lithia in #225, at a pressure of 3 GPa | SevenNet-0 (machine-learned potential) | volume: 8.1 Å³ per atom [experiment: Li2O (Fm-3m) at ambient pressure: volume 8.22 Å³/atom (diffraction)]
BaGa2ZrO6 in P4/mmm | PET-OMat-S (machine-learned potential) | volume: 11.8 Å³ per atom
ZrHfCo4Ge4 in #65 | r²SCAN | volume: 14.3 Å³ per atom
PtNi3 in P2/m, at 12 GPa | GGA-PBE | volume: 11.8 Å³ per atom
BiVO3 in R3m | SevenNet-0 (machine-learned potential) | volume: 13.5 Å³ per atom
Sn2PbSrO6 in #123 | GGA-PBEsol | volume: 13.5 Å³ per atom
GeSi6C in #6 | MACE-MPA-0 (machine-learned potential) | volume: 17.9 Å³ per atom
hexagonal diamond silicon | GFN1-xTB (tight binding) | volume: 22.0 Å³ per atom [experiment: Si (Fd-3m): volume 20.02 Å³/atom (298 K, diffraction)]
SnPb6S7 in #148, [11-20] axis strained uniaxially by -1% | GGA-PBE | volume: 27.2 Å³ per atom
Al5As4Sb in #119, biaxially strained by -1% in the (001) plane | GGA-PBEsol | volume: 23.9 Å³ per atom
Al2Ga4P5Sb in #8, biaxially strained by +1.6% in the (010) plane | MACE-MPA-0 (machine-learned potential) | volume: 22.6 Å³ per atom
Al2NP in #123 | GGA-PBEsol | volume: 12.4 Å³ per atom